When the (100) surface plane of CuAu$_{2}$Ca$_{2}$ (space group No. 71) (4.2 Å film) is calculated with r2SCAN, the mean distance to the nearest neighbour is 2.692 Å, the distance between the film's outermost nuclei is 2.186 Å and the shortest distance between two atoms is 2.507 Å.
We ran r2SCAN on Sn$_{2}$GaInSrBa$_{2}$ (space group No. 1) and found that its density is 5.252 g/cm³, its mean distance to the nearest neighbour is 3.084 Å, its lattice constant a is 6.924 Å, its lattice constant b is 6.925 Å, its lattice constant c is 10.96 Å and its mean distance from Ba to its 7 nearest neighbours is 3.620 Å.
When orthorhombic CaTaNO2 (space group Pmc21) is calculated with HSE06, the theoretical band gap is 2.34 eV. Measurements on CaTaNO2 (alloy, Pnma) find a band gap of 2.48 eV (diffuse reflectance).
We ran PBEsol on SnSi$_{3}$C$_{2}$Ge$_{2}$ (space group No. 42) and found that its bulk modulus is 100 GPa.
When the (110) surface plane of SnNi$_{2}$Nb (space group No. 225) (8.7 Å film) is calculated with HSE12s (remark: doubtful: it includes the strain energy of another functional's geometry), the surface energy is 1.82 J/m2.
We ran HSE06 on Pd substituting for Ni (next to 4 Al, 4 Ni, 2 Ru and 4 Ti) in Ti2Ru3Ni2Al3 (space group P4mm) (1 in 8) and found that its density of states within about 0.4 eV of the Fermi level is 0.211 states/eV per atom.
When the (11-20) surface of MgCdSe2 (space group R-3m) (7.9 Å film) is calculated with LDA, the theoretical smallest direct gap is 0.455 eV.
When InCaF$_{6}$ (space group No. 225) is calculated with PBEsol, the Poisson's ratio (Hill average) is 0.381.
When ScMgNO (space group No. 123) is calculated with r2SCAN, the elastic constant C44 is 160.6 GPa, the Poisson's ratio (Hill average) is 0.190, the longitudinal speed of sound in a polycrystal is 9.927 km/s, the transverse speed of sound in a polycrystal is 6.140 km/s and the elastic Debye temperature is 918.7 K.
We ran PBEsol on a neutral vacant Sb site (VSb) (site 2 of 3) in In$_{2}$PSb (space group No. 6) (24-atom cell, from the pure elements) and found that its defect formation energy is 2.13 eV.
We ran PBEsol on Sc substituting for Y in Y3Rh9Sn3Si2 (space group P-62m) (1 in 6) and found that its substitution energy is 0.19 eV.
When the (001) surface plane of rock salt KBr (9.8 Å film) is calculated with HSE06, the theoretical band gap is 5.48 eV. In the lab, bulk KBr (Fm-3m) shows a band gap of 7.6 eV.